DFT results

[GGA-PBEsol] neodymium oxide bromide (space group Cmme), uniaxial [100] strain of -0.75%: volume = 20 Å³ per atom; vs measured: unstrained NdOBr (P4/nmm): volume 20.49 Å³/atom (diffraction)
[PET-OMat-S (machine-learned potential)] molybdenum(IV) telluride, 2D slab: frequency of the lowest Γ-point optical mode (negative values denote imaginary frequencies) = 114.7 cm⁻¹
[r2SCAN meta-GGA] LuYSc2O6 (space group Imm2): direction-averaged hole mass mh (harmonic mean) = 1.154 m₀
[DFT-LDA] Al3B5N8 (space group C2), +3% (100) biaxial strain: theoretical band-gap energy = 2.8 eV
[r2SCAN meta-GGA] HfZr2TiSi4 (space group Pmm2), 12 GPa: average DOS within approximately ±0.2 eV of the Fermi level = 0.426 states/eV per atom
[PET-OMat-S (machine-learned potential)] CoAuCu (space group P3m1), 2.5 GPa: volume = 14 Å³ per atom
[GW (G0W0@PBE)] wurtzite boron monoarsenide: theoretical minimum direct band gap = 2.741 eV; vs measured: BAs (zinc blende, F-43m): smallest direct gap 4.12 eV (300 K, spectroscopic ellipsometry)
[GGA-PBE] YCr2Fe4Ge6 (space group Cmcm): volume = 14 Å³ per atom
[r2SCAN+rVV10] Ru5Rh3 (space group Im-3m) (remark: doubtful): average DOS within approximately ±0.2 eV of the Fermi level = 1.387 states/eV per atom
[GGA-PBEsol] Eu2SeTe (space group P4/mmm): density ρ = 7.160 g/cm3, average nearest-neighbor distance = 3.093 Å, a = 4.374 Å, unit cell dimension c = 6.190 Å, avg. NN distance at the Eu site (6 neighbors) = 3.093 Å
[r2SCAN meta-GGA] Al2B3N3P2 (space group Cm), 5 GPa: direction-averaged hole mass mh (harmonic mean) = 0.433 m₀
[SevenNet-0 (machine-learned potential)] GaAlBAs3 (space group P3m1), +0.8% (0001) biaxial strain (remark: without LO-TO splitting): highest Γ-point phonon frequency = 536 cm⁻¹
[GGA-PBE] W3Mo (space group P2/m), uniaxial [100] strain of -0.75%: average DOS within approximately ±0.2 eV of the Fermi level = 0.494 states/eV per atom
[GW (G0W0@PBE)] PbSnTi2O6 (space group P4/mmm): theoretical band-gap energy = 2.2 eV
[HSE06@PBE] cadmium(II) sulfide (space group P63mc), in the unit cell of CdSe: theoretical band-gap energy = 1.8 eV; vs measured: unstrained CdS (P63mc): band gap 2.4 eV (295 K)
[GGA-PBE] CdZn3O4 (space group Cm), +3.6% (001) biaxial strain: theoretical band-gap energy = 0.3 eV; vs measured: CdZn3O4 (alloy, P63mc): band gap 2.46 eV (film, near-band-edge luminescence)
[PET-MAD-S 1.6 (machine-learned potential)] ZrSiC2 (space group R3m) (remark: doubtful: the cell is unstable against strain in DFT): modulus of rigidity (Hill average) = 60.80 GPa, Hill-averaged Young's modulus = 161.5 GPa, elastic stiffness constant C11 = 273.8 GPa, elastic stiffness constant C12 = 74.77 GPa, elastic stiffness constant C13 = 95.65 GPa, elastic stiffness constant C33 = 346.1 GPa
[GGA-PBEsol] mercury titanate (space group R-3c), uniaxial [1-100] strain of -2%: volume = 11 Å³ per atom
[PBE+D3] Mg3ZnO4 (space group P4/mmm), 10 GPa: volume = 9 Å³ per atom
[GGA-PBE] Nb2CN (space group Pmm2), -1% (100) biaxial strain: d_max from N to its first coordination shell = 2.256 Å, ε⊥ (normal to the (100) plane) = 0.322 %
[SCAN] Al2GaAs3 (space group I-4m2), +1% (110) biaxial strain: volume = 23 Å³ per atom
[r2SCAN meta-GGA] Zr2TiSiO8 (space group Cmmm), uniaxial [100] strain of -3%: direction-averaged hole mass mh (harmonic mean) = 1.939 m₀, E_strained − E_unstrained = 12.06 meV per atom, uniaxial tensile stress (negative in compression) = -11.81 GPa
[HSE06@PBE] HfZrO4 (space group P-4m2), +1.5% shear strain between [001] and [110]: theoretical band-gap energy = 6.3 eV
[HSE06 hybrid DFT] La3AgSiS7 (space group P63), -0.5% (0001) biaxial strain: theoretical band-gap energy = 3.0 eV
[r2SCAN meta-GGA] PtCuAl4 (space group P4/mmm): average DOS within approximately ±0.2 eV of the Fermi level = 0.342 states/eV per atom
[DFT-LDA] In2BrI (space group Cm), +2% (001) biaxial strain, out-of-plane dimension fixed (remark: doubtful): direction-averaged hole mass mh (harmonic mean) = 0.223 m₀
[GGA-PBE] LaGa2 (space group P6/mmm), -0.5% (0001) biaxial strain: volume = 24 Å³ per atom; vs measured: unstrained LaGa2 (P6/mmm): volume 23.71 Å³/atom (diffraction)
[GGA-PBE] Ni2NBr (space group P3m1): density ρ = 6.025 g/cm3, average nearest-neighbor distance = 1.988 Å, a = 3.292 Å, unit cell dimension c = 6.203 Å, mean distance between the Ni site and its first-shell neighbors = 1.868 Å
[GGA-PBE] HfTiSi2O8 (space group I-4m2), in the unit cell of HfSnSi2O8: theoretical minimum direct band gap = 2.400 eV
[PET-OMat-S (machine-learned potential)] Co4B3 (space group C2/c): bulk modulus B = 260 GPa
[GGA-PBEsol] InGaS2, 2D slab (remark: doubtful): EA = 4.5 eV
[GGA-PBEsol] NaMnAs (space group P4/nmm), -1.2% (110) biaxial strain: a = 4.017 Å, unit cell dimension c = 6.941 Å, density ρ = 4.533 g/cm3, average nearest-neighbor distance = 2.646 Å, shortest Na–X distance (X in the first shell) = 2.994 Å, d_max from Na to its first coordination shell = 3.504 Å; vs measured: unstrained NaMnAs (Cu2Sb type, P4/nmm): density 4.09 g/cm³ (measured density); unstrained NaMnAs (P4/nmm): a = 4.213, c = 7.096 Å (high-resolution X-ray diffraction)